First-principles data

We ran r2SCAN+D3(BJ) on a nanosheet of Hf2S3Se3Zr [No. 157] (3 layers) and found that its CBM effective mass is 0.46 mₑ. We ran hybrid DFT (HSE06) on a neutral Si-on-Au antisite in BaAu2SiSe4 [I222] (32-atom cell) (remark: doubtful) and found that its computed max. energy gap near EF is 0.699 eV. We ran DFT (r2SCAN) on the (100) surface of VBiO3 [Pnma] (5.6 Å film) and found that its EA is 3.58 eV. When FeHf4Pt(101) surface [No. 124] (6.3 Å film) is calculated with r2SCAN+rVV10, the work function φ is 3.98 eV. When Pt2SnY2(100) surface [No. 127] (3.8 Å film) is calculated with HISS+SOC, the computed energy gap is 0.00 eV. When Cu2NiTi(001) surface [No. 129] (10.4 Å film) is calculated with DFT (PBEsol), the work function φ is 4.82 eV. We ran HSE12s on simple cubic polonium(110) surface (11.7 Å film) and found that its work function φ is 4.59 eV. We ran SOGGA on Hf6TiMnPd4 [I4mm] (remark: not the ground state; doubtful: it includes the strain energy of another functional's geometry) and found that its mixing energy relative to Hf3TiPd2 and Hf3MnPd2 in the P4mm structure is 32.75 meV per atom. When an As-on-Se substitution (site 2 of 3) in ordered InSe0.5S0.5 [No. 156] (1 in 9) is calculated with HSE06+D3(BJ), the computed max. energy gap near EF is 0.513 eV, the computed E_gap (HOMO-LUMO) is 0.243 eV, the net spin magnetisation per cell is 1 Bohr magnetons and the highest spin magnetic moment among all atomic sites is 0.327 Bohr magnetons. When the (100) surface of Cu2O [Cmcm] (7.4 Å film) is calculated with hybrid DFT (HSE06), the computed smallest direct gap is 2.373 eV. As measured, bulk Cu2O (Pn-3m) has a band gap of 2.0 eV (0 K). We ran DFT (PBEsol) on a neutral vacant Rb site in Cl3IPdRb2 [No. 38] (28-atom cell) and found that its computed max. energy gap near EF is 1.034 eV and its computed E_gap (HOMO-LUMO) is 0.167 eV. We ran BEEF-vdW on a Sc-on-Mg substitution in Ca2Cu4Mg [No. 140] (1 in 4) and found that its density of states within about 0.4 eV of the Fermi energy is 0.544 states/eV per atom. When a neutral vacant Sc site in Ag3Mg2Sc2Zn [No. 115] (32-atom cell) is calculated with DFT (r2SCAN), the mean outward displacement of first-shell atoms from the defect site is -0.191 Å and the largest atomic shift in the host crystal is 0.340 Å. We ran DFT (PBEsol) on a neutral vacant Cu site (next to 2 P and 2 Si) in Ca2Cu4PSi3 [No. 99] (30-atom cell, from the pure elements) and found that its E_form is 1.05 eV. When wolframite-type gallium orthotantalate is calculated with DFT (PBEsol), the computed max. energy gap near EF is 3.512 eV and the computed E_gap (HOMO-LUMO) is 3.512 eV. As measured, it has a band gap of 4.61 eV (powder, diffuse reflectance). When B4CoNi8Pd2Pt [No. 8] is calculated with DFT (PBEsol), the computed energy gap is 0.00 eV.